[r2SCAN+D3(BJ)] Nb1 S4 Se4 Sn2 Ta1 (P-1, No. 2) (remark: doubtful: the cell and its end members may not have kept one structure): NbSnS2Se2–TaSnS2Se2 mixing energy (C2/m endmembers as reference) = -1.478 meV/atom
[optPBE-vdW] Au1 Ba1 In1 Zn1 (R3m, No. 160), (11-20) face, 6.8 Å film (remark: doubtful: it includes the strain energy of another functional's geometry): E_surf = 0.6 J/m2
[optPBE-vdW] Mo1 Na1 O2 (P-1, No. 2): near-Fermi-level density of states (DOS, window half-width ≈ 0.4 eV) = 0.015 states/eV per atom
[PBEsol] Al1 Ga1 Zr6 (P-6m2, No. 187), neutral Zr vacancy (VZr) (site 1 of 2), 24-atom cell: near-Fermi-level density of states (DOS, window half-width ≈ 0.4 eV) = 0.955 states/eV per atom
[optB88-vdW] Rh1 Ru4 Ti5 (P4/mmm, No. 123), (110) face, 8.6 Å film: E_vac − EF = 4.2 eV
[evGW@r2SCAN] Al1 Ga2 Li3 O6 (Cm, No. 8): calculated max. energy gap near EF = 4.277 eV, calculated ε(lowest unoccupied) − ε(highest occupied) = 4.277 eV
[PBEsol] cubic double perovskite Ba2LuBiO6, neutral Ba vacancy (VBa), 30-atom cell: net spin magnetisation per cell = 2 Bohr magnetons, largest local spin magnetic moment μ_spin = 0.133 Bohr magnetons
[r²SCAN] Ac1 As1 O1 Zn1 (P4/nmm, No. 129), (101) face, 7.6 Å film: E_surf = 0.8 J/m2
[MACE-MPA-0 (machine-learned potential)] MgZnGa2Al2O8 (Imm2), neutral Ga-on-Al antisite, 28-atom cell, from the pure elements: ΔEf = 2.9 eV
[r²SCAN] Ga5Al2P5As2 (Cm), neutral P vacancy (site 4 of 5), 28-atom cell, from the pure elements: ΔEf = 4.2 eV
[OFR2] Nb3Ni2 (I4/mmm) (remark: doubtful: it includes the strain energy of another functional's geometry): formation energy from the elements = -0.1 eV per atom
[HSE06] Li2 O6 Te1 Ti1 (R3, No. 146), substitutional Mn impurity at the Li site (MnLi) (3-fold site), 1 in 8 (remark: doubtful: the moment doesn't fit the electron count, so bands are partly filled on this k-mesh): calculated max. energy gap near EF = 2.275 eV, calculated ε(lowest unoccupied) − ε(highest occupied) = 0.000 eV, net spin magnetisation per cell = 4.75 Bohr magnetons, largest local spin magnetic moment μ_spin = 4.540 Bohr magnetons [experimental value: undoped Li2 O6 Te1 Ti1 (Pnn2): band gap 3.67 eV]
[PBEsol] Fr2 H4 Pt1 (I4/mmm, No. 139), neutral H vacancy (VH), 28-atom cell, from the pure elements: ΔEf = 1.5 eV
[EAM (force field)] Cu8 Ti1 (I4/mmm, No. 139): VRH shear modulus G = 27.85 GPa, Young's modulus (Voigt–Reuss–Hill average) = 75.29 GPa, C11 = 149.8 GPa, C12 = 33.17 GPa, C13 = 76.47 GPa, C33 = 93.18 GPa
[LDA] B1 Ir2 Zn2 (P4/mbm, No. 127), (100) face, 11.3 Å film: E_vac − EF = 4.2 eV
[MACE-MPA-0 (machine-learned potential)] Ba1 Ni1 P2 Ti1 (I-4m2, No. 119), neutral Ni-on-P antisite defect (NiP), 25-atom cell, from the pure elements: ΔEf = 2.6 eV